DFT results

r2SCAN gives MoPd8 (space group I4/mmm) (+1.5% biaxial strain in the (001) plane, other dimensions held) (remark: doubtful: the average over energy may be far from the value at the Fermi level itself, and can even change the other way) an average DOS within approximately ±0.2 eV of the Fermi level of 0.830 states/eV per atom.
LDA gives Nb2MoTe6 (space group C2/m, monoclinic) (remark: doubtful) an average DOS within approximately ±0.2 eV of the Fermi level of 0.349 states/eV per atom.
MS-PBEl predicts that MoCrIr6 (space group P4/mmm, tetragonal) (-3% uniaxial strain along [100]) has an average DOS within approximately ±0.2 eV of the Fermi level of 0.573 states/eV per atom, a spin polarization P close to the Fermi level of 39.26 % and a maximum local spin moment of 2.272 μ_B.
r2SCAN predicts that Ru2Al3 (space group I4/mmm, tetragonal) (-0.5% biaxial strain in the (001) plane) has an average DOS within approximately ±0.2 eV of the Fermi level of 0.236 states/eV per atom, a strain energy of 0.884 meV/atom and an avg. in-plane stress (+ = tension) of -1.996 GPa.
HSE06 predicts that Hf3AlAs (space group Cmcm, orthorhombic) has an average DOS within approximately ±0.2 eV of the Fermi level of 0.477 states/eV per atom.
r2SCAN gives Nb6Cr2Sn (space group Imm2, orthorhombic) an average DOS within approximately ±0.2 eV of the Fermi level of 0.971 states/eV per atom.
LDA gives Sc2IrAgAl4 (space group Amm2, orthorhombic) (-1.5% biaxial strain in the (010) plane) an average DOS within approximately ±0.2 eV of the Fermi level of 0.479 states/eV per atom.
BEEF-vdW gives NbV4Rh5 (space group P4/mmm, tetragonal) an average DOS within approximately ±0.2 eV of the Fermi level of 1.136 states/eV per atom.
PBEsol gives Mn2IrN (space group P-6m2, hexagonal) an average DOS within approximately ±0.2 eV of the Fermi level of 1.030 states/eV per atom and a Fermi velocity averaged over the Fermi surface of 3.075 10⁵ m/s.
r2SCAN predicts that FeCoNi2 (space group I4/mmm) (-2.4% biaxial strain in the (001) plane) has an average DOS within approximately ±0.2 eV of the Fermi level of 0.503 states/eV per atom, a Fermi velocity averaged over the Fermi surface of 4.512 10⁵ m/s, a spin polarization P close to the Fermi level of -48.04 %, a maximum local spin moment of 2.937 μ_B, a strain energy of 14.65 meV/atom and an avg. in-plane stress (+ = tension) of -9.198 GPa.
PBEsol predicts that Hf3VC3N (space group R3m) has an average DOS within approximately ±0.2 eV of the Fermi level of 0.231 states/eV per atom, a polycrystalline shear modulus in the Voigt-Reuss-Hill approximation of 197.5 GPa, a VRH Young's modulus of 475.1 GPa, an elastic stiffness constant C11 of 519.8 GPa, an elastic stiffness constant C12 of 125.6 GPa and an elastic stiffness constant C13 of 151.8 GPa.
r2SCAN predicts that SrAuAl2Ge (space group I4mm, tetragonal) (at 1.5 GPa) has an average DOS within approximately ±0.2 eV of the Fermi level of 0.236 states/eV per atom.
PBEsol gives Nb3CoNi2Si3 (space group P3m1, trigonal) (-0.5% biaxial strain in the (0001) plane) (remark: doubtful: the average over energy may be far from the value at the Fermi level itself, and can even change the other way) an average DOS within approximately ±0.2 eV of the Fermi level of 0.504 states/eV per atom.
HSE06 gives UBC (space group Cmcm, orthorhombic) an average DOS within approximately ±0.2 eV of the Fermi level of 0.578 states/eV per atom.
HSE06 predicts that ordered Hf0.5Ti2.5C2 (space group P3m1, trigonal) (at 4 GPa) has an average DOS within approximately ±0.2 eV of the Fermi level of 0.208 states/eV per atom.
PBEsol predicts that Mn3Sn (space group P63/mmc) (+3.6% shear strain between [0001] and [1-100]) has an average DOS within approximately ±0.2 eV of the Fermi level of 1.046 states/eV per atom, a spin polarization P close to the Fermi level of 22.84 %, a maximum local spin moment of 1.670 μ_B, a strain energy of 3.458 meV/atom and a shear stress of 2.087 GPa. Measurements on unstrained Mn3Sn (P63/mmc) find an ordered moment of 3 μB (for Mn, by neutron diffraction).
PBEsol predicts that PuGa (space group Pm-3m, cubic) has an average DOS within approximately ±0.2 eV of the Fermi level of 2.727 states/eV per atom, a Fermi velocity averaged over the Fermi surface of 1.570 10⁵ m/s, a spin polarization P close to the Fermi level of 70.73 %, a maximum local spin moment of 5.241 μ_B and an E − E(I4/mmm) of 104.2 meV/atom.
r2SCAN gives NiCd6 (space group R-3m, rhombohedral) (on the lattice of NiAg6) an average DOS within approximately ±0.2 eV of the Fermi level of 0.208 states/eV per atom.
PBEsol predicts that Pd2Cu2Ag3 (space group Cm, monoclinic) (+1% biaxial strain in the (010) plane) has an average DOS within approximately ±0.2 eV of the Fermi level of 0.298 states/eV per atom, a strain energy of 0.771 meV/atom and an avg. in-plane stress (+ = tension) of 0.740 GPa.
BEEF-vdW gives Fe3Pd3Co2 (space group Pmmm, orthorhombic) an average DOS within approximately ±0.2 eV of the Fermi level of 0.821 states/eV per atom, a spin polarization P close to the Fermi level of -68.08 % and a maximum local spin moment of 2.990 μ_B.
OFR2 gives NbS2 (space group R-3m, rhombohedral) (+1.5% uniaxial strain along [1-100]) an average DOS within approximately ±0.2 eV of the Fermi level of 0.647 states/eV per atom and a Fermi velocity averaged over the Fermi surface of 4.152 10⁵ m/s.
LDA predicts that a sheet of WMo2ReS8 (-2% uniaxial strain along a shortest lattice vector) has an average DOS within approximately ±0.2 eV of the Fermi level of 0.557 states/eV per atom.
LDA predicts that SrNi2SiGe (space group I4mm) has an average DOS within approximately ±0.2 eV of the Fermi level of 0.621 states/eV per atom.
r2SCAN predicts that L10 VRh (at 12 GPa) has an average DOS within approximately ±0.2 eV of the Fermi level of 0.983 states/eV per atom and a Fermi velocity averaged over the Fermi surface of 4.784 10⁵ m/s.